ordered ZnSe$_{0.8}$S$_{0.2}$ [R3m] was studied in an optimally tuned hybrid with spin-orbit coupling, where its calculated VBM–CBM gap equals 3.0 eV. Experimentally, ZnSe0.8S0.2 (P63mc) has a band gap of 2.84 eV (nanostructure, UV-vis absorption edge).
Within DD-r²SCANH with spin-orbit coupling, zinc-blende AlAs is found to have a DD-r²SCANH direct–fundamental gap difference E$_g$,dir − E$_g$ of 0.87 eV.
Within hybrid DFT (HSE06), N$_4$S$_4$O$_2$ [P2$_1$/c] is found to have a calculated VBM–CBM gap of 2.4 eV.
AuGa$_3$(NO$_2$)$_4$(NO$_3$)$_{16}$ [C2] was studied in r²SCAN+rVV10, where its net magnetization equals 0.0 μB per atom.
Within r²SCAN+rVV10, the CaAuIn (101) surface [Pnma] is found to have a surface energy σ of 0.9 J/m².
zinc-blende GaAs [F-43m] (start: r²SCAN) was studied in GW (G₀W₀@r²SCAN), where its calculated VBM–CBM gap equals 1.5 eV. As measured, GaAs (F-43m) has a band gap of 1.42 eV (sphalerite, 298 K).
Within PET-MAD, by classical dynamics, LaNi4Si [Cmmm] (temperature: 1600) is found to have a mean linear thermal expansion coefficient from 300 to 1600 K by molecular dynamics with a universal interatomic potential of 15.2 ppm/°C.
Within r²SCAN+rVV10, K$_2$InBi$_2$ [C2/m] is found to have a theoretical density of 5.59 g cm⁻³, a ΔE vs. competing phases of 27 meV/atom, a cohesive energy (E$_{coh}$) of 2.34 eV per atom and a Fermi-level density of states of 0.29 per eV per atom.
FeV$_2$O$_6$ [C2/m] was studied in r²SCAN+U, where its theoretical density equals 4.13 g cm⁻³.
LaNaCs<sub>2</sub>H<sub>6</sub> [#225] was studied in hybrid DFT (HSE06), where its calculated VBM–CBM gap equals 3.2 eV.
GeAs$_2$Te$_4$ [R3m] was studied in r²SCAN+D4, where its theoretical density equals 6.11 g cm⁻³ and its ΔE vs. competing phases equals 24 meV/atom. Experimentally, GeAs2Te4 (trigonal, R-3m) has a density of 6.26 g/cm³ (X-ray density).
Within the study of doping limits (r²SCAN, against HSE06's band edges), Cu2HgSiTe3S [Cm] is found to have an E$_{CBM}$ − E$_{pin}$ for n-type doping of 0.36 eV and a p-type doping limit relative to the valence band maximum of -0.22 eV.
Within DFT (r2SCAN), ScW$_{15}$Rh$_{48}$ [Fmm2] is found to have a formation enthalpy of -0.3 eV per atom.
The (111) surface of NbMoBC [Cmcm] was studied in DFT (r2SCAN), where its surface energy σ equals 2.3 J/m².
the ThAs (100) surface [Fm$\bar{3}$m] was studied in the study of adsorption in HSE06 (starting from r²SCAN's structures), where its hydrogen adsorption energy calculated with the HSE06 hybrid functional equals 0.25 eV, its nitrogen adsorption energy calculated with the HSE06 hybrid functional equals -0.21 eV and its HSE06 adsorption energy difference ΔE_H* − ΔE_N* equals 0.459 eV.
Within DFT (r2SCAN), a neutral Mn vacancy in HfMnGe [P-62m] is found to have a vacancy-induced Δμ$_{tot}$ of -2.93 Bohr magnetons.
Within r²SCAN+rVV10, Ag$_2$ZnSiTe$_4$ [I$\bar{4}$] is found to have a mean atomic volume of 29 Å³/atom.
Neutral Va$_{Rh}$ in Ti$_5$Rh$_6$Al [Immm] (rhodium-rich environment) was studied in DFT (LDA), where its defect formation energy equals 2.6 eV.
Y$_4$OsTe [Pnma] was studied in r²SCAN+rVV10, where its formation enthalpy equals -0.7 eV per atom.
Within r²SCAN, against HSE06's band edges, Cd$_{i}$ in Ba$_2$Si$_3$O$_8$ [P2$_1$] is found to have a donor ionization energy of 2.60 eV and an ionisation energy of the defect's deepest level with respect to the closer band edge of 2.60 eV.
AgVP2Te6 [P1] was studied in r²SCAN+rVV10, where its interlayer sliding barrier equals 1.96 meV Å⁻².
Interstitial Zn in 10H-SiC [P3m1] was studied in the study of a defect (r²SCAN, against HSE06's band edges), where its defect formation energy E$_f$ (E$_F$ at midgap, most favorable chemical potentials) equals 6.15 eV and its interstitial formation energy at mid-gap (elemental reference) equals 6.15 eV.
HfTiB4 [P6/mmm] (species: O2) was studied in DFT (r2SCAN), where its exothermicity of the O$_2$ uptake reaction equals 8.53 eV per molecule and its first-step O$_2$ uptake by mass equals 13.8 %.
Within hybrid DFT (HSE06), MgMnAlO4 [Imma] is found to have a calculated direct band gap of 2.72 eV.
Within r²SCAN+U, neutral Va$_{O}$ in NiSnO$_3$ [R$\bar{3}$] (oxygen-rich environment) is found to have a defect formation energy of 4.4 eV.
the ScTiN$_2$ (101) surface [C2/m] was studied in DFT (r2SCAN), where its electron work function equals 2.4 eV.
the A15 Nb$_3$Au (211) surface was studied in r²SCAN+rVV10, where its electron work function equals 4.1 eV.
Within DFT (r2SCAN), the L12 Fe$_3$Al (100) surface [Pm$\bar{3}$m] is found to have a surface energy σ of 2.4 J/m².
the Bi$_3$Cd$_5$O$_{12}$ (40$\bar{4}$1) surface [R$\bar{3}$] was studied in DFT (r2SCAN), where its electron work function equals 5.9 eV.
CdZn4Se4S [Imm2] was studied in r²SCAN+rVV10, where its net magnetization equals 0.0 μB per atom.
the ordered Mg$_{0.75}$Hg$_{0.25}$S (101) surface [I$\bar{4}$2m] was studied in r²SCAN+rVV10, where its surface energy σ equals 0.8 J/m².
The (331) surface of Ir7In [Fm-3m] was studied in DFT (r2SCAN), where its surface energy σ equals 2.4 J/m².